Computed values

crystal; symmetry; lab value; method; remark; result
Y2SI2; P-3m1; -; DFT (LDA); -; volume 27.8 Å³/atom
orthorhombic SrRuH8; Ccce, #68; -; DFT (r2SCAN); -; net magnetic moment 0.00 μB/atom
trigonal CaPbTeO6; P312, #149; -; hybrid DFT (HSE06); -; "calculated least direct gap 3.67 eV; density 6.19 g/cm³; energy above competing phases 6 meV/atom"
TaTeSe; P3m1; -; r²SCAN+rVV10, from the Fermi surface; -; mean plasma frequency 4.12 eV
γ-gallium selenide; R3m, #160; -; r²SCAN+rVV10; -; "calculated Kane energy of the transition across the least direct gap 2.92 eV; calculated height of the onset of absorption above the band gap 0.41 eV"
tetragonal Mg3Rh4As; P4/mmm, #123; -; DFT (r2SCAN); -; formation energy -0.57 eV/atom
Li2PdH4; I41/acd; -; r²SCAN+rVV10; -; formation energy -0.35 eV/atom
cubic NaSrPtH6; F-43m, #216; -; DFT (PBEsol); -; net magnetic moment 0.00 μB/atom
ScCuH; P4/nmm; -; DFT (PBEsol); -; formation energy -0.47 eV/atom
triclinic AgSb5S8; P-1, #2; -; r²SCAN+rVV10; -; "lowest optical vibration 19 cm⁻¹; highest vibration at Γ, with the longitudinal shift 337 cm⁻¹"
rhombohedral CaCdTi2O6; R3, #146; -; DFT (r2SCAN); -; net magnetic moment 0.00 μB/atom
NaSc4Se5; Immm; -; r²SCAN+rVV10; -; volume 20.7 Å³/atom
filled skutterudite LaRu4As12; Im-3, #204; -; PBEsol, at 300 K with vibrations; -; volume at 300 K with vibrations by PBEsol 18.17 Å³ per atom
rhombohedral AgZnF3; R-3c, #167; -; DFT (r2SCAN); -; calculated least direct gap 2.38 eV
B2 rubidium hydride; -; -; a calculation of effective masses (r²SCAN on HSE06's structure, without spin-orbit coupling); -; "mean hole mass in r2SCAN 0.60 mₑ; density-of-states mass of the electrons 0.90 mₑ; electron mass in the lightest direction 0.42 mₑ; electron mass in the heaviest direction 0.42 mₑ; electrons' distance to the next band at their edge 2.96 eV; density-of-states mass of the holes 0.57 mₑ"
CaMg2Pt; Cmcm; -; phonons alone in PBEsol, at 300 K; -; mean free path of electrons at 300 K 11.6 nm
Rb3TlPb4O6; R3; -; DFT (r2SCAN); -; calculated band gap 2.21 eV
rhombohedral Cs3LaF6; R-3, #148; -; PBEsol, harmonic; -; "lowest optical phonon at Γ (negative if imaginary) by PBEsol 48 cm⁻¹; highest phonon at Γ without the LO shift by PBEsol 423 cm⁻¹; lowest phonon among the waves that double the cell (negative if imaginary) by PBEsol 16 cm⁻¹; most imaginary phonon (negative, or 0 if there is none) by PBEsol 0 cm⁻¹; top of the phonon spectrum by PBEsol 423 cm⁻¹; mean phonon frequency by PBEsol 140 cm⁻¹"
trigonal SrMg2N2; P-3m1, #164; -; hybrid DFT (HSE06); -; volume 14.2 Å³/atom
AcRhH3; Pm-3m; -; DFT (PBEsol); -; "logarithmic mean energy of the phonons that couple 22.6 meV; London penetration depth without defects 43 nm; coherence length without defects 216 nm; spread of the superconducting gap over the Fermi surface 50 %; product of λ and the phonons' mean square energy 1901 meV²"
cubic BYNO; Fm-3m, #225; band gap 3.8 eV (powder, diffuse reflectance); hybrid DFT (HSE06); -; calculated band gap 4.50 eV
Fe2B3; P63/mmc; -; DFT (r2SCAN); -; net magnetic moment 0.00 μB/atom
cubic LuTl; Pm-3m, #221; -; linear response in PBEsol; -; electron-phonon coupling λ 0.45
orthorhombic CaSnN2; Pna21, #33; -; DFT (r2SCAN); -; mean electron effective mass 0.30 m_e
rhombohedral PtCuBe3Zn; R3m, #160; -; DFT (r2SCAN); -; volume 10.4 Å³/atom
hexagonal LaCu3BeSi; P-6m2, #187; -; DFT (PBEsol); -; volume 14.8 Å³/atom
trigonal TlSiP; P-3m1, #164; -; DFT (r2SCAN); -; "root-mean-square Fermi velocity 6.90 10⁵ m/s; difference between the highest and the lowest plasma frequency in r2SCAN 3.87 eV"
orthorhombic thorium oxycarbonate; Amm2, #38; -; r²SCAN+rVV10; -; calculated band gap 4.93 eV
tetragonal CaAl4; I4/mmm, #139; -; DFT (r2SCAN); -; phonon-limited resistivity at 300 K 23.2 μΩ cm
hexagonal Y3Ir3SiP2; P-62m, #189; -; DFT (PBEsol); -; phonon-limited resistivity at 300 K 31.8 μΩ cm
cubic Yb2Y2Sb3; I213, #199; -; DFT (r2SCAN); -; "density 7.44 g/cm³; energy above competing phases 25 meV/atom; cohesive energy 4.07 eV/atom; states at Fermi level 0.60 per eV per atom"
Tb6MgO6Cl8; P-3m1; -; DFT (r2SCAN); 4f levels left out; calculated band gap 4.79 eV